DFT results

[r2SCAN+rVV10] AgAl(Te1−xSx)2 (x = 0.104) [I-42d, No. 122], random-alloy phase: atomic volume = 29.1 Å^3/atom
[r2SCAN meta-GGA] YSi1−xCox (x = 0.5) [Cmcm, No. 63], random-alloy phase: atomic volume = 21.6 Å^3/atom
[r2SCAN+U] MnSnO3 [R3c]: atomic volume = 11.8 Å^3/atom [experimental value: MnSnO3 (R-3): volume 12.02 Å³/atom (diffraction)]
[r2SCAN+U] BaNiF6 [R-3m]: atomic volume = 13.5 Å^3/atom
[r2SCAN+U] CaV0.25Zr0.75O3 [Pnma], random alloy: atomic volume = 12.4 Å^3/atom
[r2SCAN+rVV10] In0.489Ga0.511As [F-43m], random alloy: atomic volume = 25.1 Å^3/atom
[r2SCAN meta-GGA] CrxTa1−xB2 (x = 0.5) [P6/mmm, No. 191], random-alloy phase: atomic volume = 8.6 Å^3/atom
[r2SCAN meta-GGA] lacunar spinel GaV4Se8 [F-43m, No. 216]: atomic volume = 20.4 Å^3/atom [experimental value: volume 20.02 Å³/atom (diffraction)]
[r2SCAN meta-GGA] GaAlN2 [Pmc21]: atomic volume = 10.9 Å^3/atom
[r2SCAN meta-GGA] IrxNi1−xGe (x = 0.75) [Pnma, No. 62], random-alloy phase: atomic volume = 15.1 Å^3/atom
[r2SCAN+U] YCrxP1−xO4 (x = 0.5) [I4122, No. 98], random-alloy phase: atomic volume = 12.6 Å^3/atom
[r2SCAN+rVV10] Sc4SbTe3 [I4/mmm, No. 139]: atomic volume = 25.2 Å^3/atom
[r2SCAN+rVV10] MoTeS [P63mc, No. 186]: atomic volume = 21.4 Å^3/atom
[r2SCAN meta-GGA] allabogdanite (Fe2P) [Pnma]: atomic volume = 11.1 Å^3/atom [experimental value: Fe2P (P-62m): volume 10.77 Å³/atom (diffraction)]
[r2SCAN+rVV10] Y4P3 [R-3m, No. 166]: atomic volume = 24.9 Å^3/atom
[r2SCAN meta-GGA] PdxRh1−xTe (x = 0.5) [P63/mmc, No. 194], random-alloy phase: atomic volume = 20.9 Å^3/atom
[r2SCAN meta-GGA] AgCuNi2F8 [Cmmm, No. 65]: atomic volume = 11.9 Å^3/atom
[r2SCAN+rVV10] La2PbAt2 [P-3m1, No. 164]: atomic volume = 42.1 Å^3/atom
[r2SCAN+rVV10] Tl2UO2F4 [C2/m, No. 12]: atomic volume = 17.3 Å^3/atom
[r2SCAN meta-GGA] AlxMn1−xAs (x = 0.933) [F-43m, No. 216], random-alloy phase: atomic volume = 22.9 Å^3/atom
[r2SCAN meta-GGA] Ta4NbC4 [I4/m, No. 87]: atomic volume = 12.2 Å^3/atom
[r2SCAN meta-GGA] Ba2CuGe2O7 [P-421m]: atomic volume = 16.4 Å^3/atom
[r2SCAN meta-GGA] LuxGd1−xTaO4 (x = 0.5) [P2/c, No. 13], random-alloy phase: atomic volume = 12.2 Å^3/atom
[r2SCAN meta-GGA] WMoO6 [Amm2]: atomic volume = 14.1 Å^3/atom
[r2SCAN meta-GGA] (InxAl1−x)2O3 (x = 0.375) [R-3c, No. 167], random-alloy phase: atomic volume = 10.0 Å^3/atom
[r2SCAN meta-GGA] Co2Mn0.75Nb0.25Ga [Fm-3m], random alloy: atomic volume = 11.8 Å^3/atom
[r2SCAN+rVV10] Bi2GeTe4 [R-3m, No. 166]: atomic volume = 32.5 Å^3/atom [experimental value: volume 29.61 Å³/atom (diffraction)]
[r2SCAN meta-GGA] ScxLa1−xPd3 (x = 0.25) [Pm-3m, No. 221], random-alloy phase: atomic volume = 17.8 Å^3/atom
[r2SCAN meta-GGA] PbZrO3 [Pnma]: atomic volume = 14.1 Å^3/atom [experimental value: PbZrO3 (Pbam): volume 14.27 Å³/atom (100 K, diffraction)]
[r2SCAN meta-GGA] Be2PN3 [Cmc21, No. 36]: atomic volume = 7.8 Å^3/atom
[r2SCAN+U] (VxIn1−x)2O3 (x = 0.75) [C2/c, No. 15], random-alloy phase: atomic volume = 10.8 Å^3/atom
[r2SCAN meta-GGA] ZrxHf1−xO2 (x = 0.9) [P21/c, No. 14], random-alloy phase: atomic volume = 11.8 Å^3/atom